Computed values

## Au4CdHgBr8 (Amm2), on the lattice of Ag4CdHgBr8
GGA-PBEsol results
optical absorption threshold at 10 per micron: 2.886 eV
reflectivity at 589 nm: 20.04 %
index of refraction at 589 nm: 2.612
extinction coefficient k at 589 nm: 0.138
index of refraction at 193 nm: 1.780
extinction coefficient k at 193 nm: 1.241

## monoclinic FeSe2 (C2/m, No. 12)
r²SCAN results
V/N: 17.1 Å^3/atom
experiment: FeSe2 (Pnnm): volume = 16.51 Å³/atom (148 K, diffraction)

## rhombohedral LiLuTe2 (R-3m, No. 166)
PET-OMAD-S+D3(BJ) (machine-learned potential) results
V/N: 24.9 Å^3/atom

## tetragonal Ti2Ru2CoCuAl2 (I-4, No. 82)
HSE results
computed Eg: 0.00 eV